First-principles data

Task: estimate the r²SCAN result for orthorhombic Ca3 Hg1 Pd3 (Cmcm, orthorhombic).
Answer: mean atomic volume 23.0 A^3/atom

Task: estimate the r²SCAN result for monoclinic B2 Na2 Se7 (C2/c, monoclinic).
Answer: G-modulus 10 GPa and elastic modulus (E) 26 GPa

Task: estimate the r²SCANh result for rhombohedral Al6 C3 N2 (R-3m, rhombohedral).
Answer: total magnetic moment per atom 0.00 Bohr magnetons per atom

Q: What does r²SCAN+rVV10 give for tetragonal Mo2 Ta1 (I4/mmm, tetragonal)?
A: The mean atomic volume is 16.2 A^3/atom.

Task: estimate the r²SCAN result for monoclinic Ca2 Ni1 O6 Os1 (P21/c, monoclinic).
Answer: total magnetic moment per atom 0.00 Bohr magnetons per atom
In the lab, it shows a saturation moment per atom of 0.048 μB (powder, 5 K, SQUID hysteresis loop to 5 T).

Q: What does r²SCAN give for hexagonal Sc5 Tl4 (P63/mcm, hexagonal)?
A: The E_form is -0.37 eV atom⁻¹.

Task: estimate the r²SCAN+rVV10 result for tetragonal Cu1 O1 Rb1 (I4/mmm, tetragonal).
Answer: calculated VBM–CBM gap 1.48 eV

Q: What does HSE give for tetragonal BaO2 (I4/mmm)?
A: The calculated VBM–CBM gap is 3.84 eV.

Q: What does r²SCAN+rVV10 give for rhombohedral Bi2 Pb4 S7 (R-3m, rhombohedral)?
A: The E_form is -0.57 eV atom⁻¹.

Task: estimate the r²SCAN result for a (100)-oriented surface of tetragonal Ga16 Ge7 S8 Sn1 (I-4, tetragonal).
Answer: specific surface energy 0.64 J/m²

Q: What does RPBE give for orthorhombic Ga3 Zr2 (Fdd2, orthorhombic) (remark: −0.92 eV and −0.92 eV on other faces)?
A: The Ead of H using RPBE is -0.47 eV.

Q: What does r²SCAN+U give for monoclinic Fe5 Li5 Ni2 O12 (Cm, monoclinic)?
A: The mean atomic volume is 8.9 A^3/atom.

Q: What does r²SCAN give for orthorhombic Cu4 Si4 Zr3 (Immm, orthorhombic)?
A: The D_calc is 6.51 g cm⁻³, the energy relative to competing phases is -6 meV/atom, the cohesive energy Ec is 5.29 eV atom⁻¹ and the DOS at the Fermi level is 0.43 per eV per atom.

Task: estimate the r²SCAN result for orthorhombic B1 Co1 (Pnma, orthorhombic).
Answer: surface energy γ of the lowest-energy face in its most stable termination at the boron-rich limit 2.43 J/m² and WF of the most easily formed facet in its most stable termination at the boron-rich chemical potential limit 5.33 eV

Task: estimate the GGA-PBEsol result for the (301) surface of Ni8Si (I4/mmm).
Answer: work function φ 5.22 eV

Q: What does r²SCAN give for tetragonal Al2 Mg1 Sc1 (P4/mmm, tetragonal)?
A: The G-modulus is 66 GPa and the elastic modulus (E) is 153 GPa.

Q: What does r²SCAN+rVV10 give for a (011)-oriented surface of orthorhombic Ba1 O5 Y2 Zn1 (Pnma, orthorhombic) (remark: about 0.4 eV more on a face of like energy)?
A: The EA (semi-local DFT) is 1.01 eV and the semilocal ionization energy is 4.63 eV.

Q: What does r²SCAN+U give for orthorhombic Fe1 Ni1 O4 Si1 (Pnma, orthorhombic)?
A: The total magnetic moment per atom is 0.00 Bohr magnetons per atom.

Task: estimate the G₀W₀@HSE06 with spin-orbit coupling result for tetragonal Ga1 In3 Sb4 (I-42m, tetragonal) (start: HSE06).
Answer: energy margin of the class assignment at the G0W0 level 0.20 eV and E_inv (G0W0, negative for inverted bands) 0.20 eV

Task: estimate the r²SCAN result for BaNb4O11 (P6322).
Answer: total magnetic moment per atom 0.00 Bohr magnetons per atom

Q: What does r²SCANh give for defect chalcopyrite MnGa2S4?
A: The total magnetic moment per atom is 0.00 Bohr magnetons per atom.

Task: estimate the r²SCANh result for monoclinic Ca7 Cu16 S16 Zn1 (C2, monoclinic).
Answer: total magnetic moment per atom 0.00 Bohr magnetons per atom

Task: estimate the r²SCAN+rVV10 result for orthorhombic Ca1 Cd1 Sb2 (Pnma, orthorhombic).
Answer: E_form -0.62 eV atom⁻¹

Q: What does r²SCAN give for orthorhombic Ca1 O3 Ru1 (Pnma, orthorhombic)?
A: The bulk elastic modulus is 194 GPa.

Task: estimate the r²SCAN+rVV10 result for a neutral Si vacancy (VSi) in monoclinic As1 N3 Si1 (P21, monoclinic).
Answer: change in net spin moment caused by a single vacancy 0.00 μB

Q: What does r²SCAN give for Rh5Pt4 (I4/mmm) (remark: the magnetic order is undecided)?
A: The maximum local magnetic moment is 0.63 μB, the spontaneous magnetization is 0.35 T, the absolute DOS spin polarization at EF is 31 % and the ferromagnetic stabilization energy relative to the lowest competing magnetic order is 2 meV per magnetic atom.

Task: estimate the r²SCAN result for cubic Al31 N32 Tl1 (P-43m, cubic).
Answer: total magnetic moment per atom 0.00 Bohr magnetons per atom

Q: What does r²SCAN give for hexagonal Cu1 Pr1 Sn1 (P63mc, hexagonal)?
A: The E_form is -0.64 eV atom⁻¹.

Task: estimate the r²SCAN result for monoclinic Ir1 S4 (P21/c, monoclinic).
Answer: D_calc 5.31 g cm⁻³, energy relative to competing phases 54 meV/atom, cohesive energy Ec 4.03 eV atom⁻¹ and DOS at the Fermi level 0.45 per eV per atom

Task: estimate the r²SCAN result for a (211)-oriented surface of tetragonal B2 Fe2 Ir1 (P4/mbm, tetragonal).
Answer: work function φ 4.81 eV

Q: What does r²SCAN+U+rVV10 give for monoclinic H1 Ni1 O2 (Cm, monoclinic)?
A: The mean atomic volume is 8.1 A^3/atom.

Task: estimate the OFR2 result for tetragonal Co1 Fe4 (I4/mmm, tetragonal).
Answer: calculated VBM–CBM gap 0.00 eV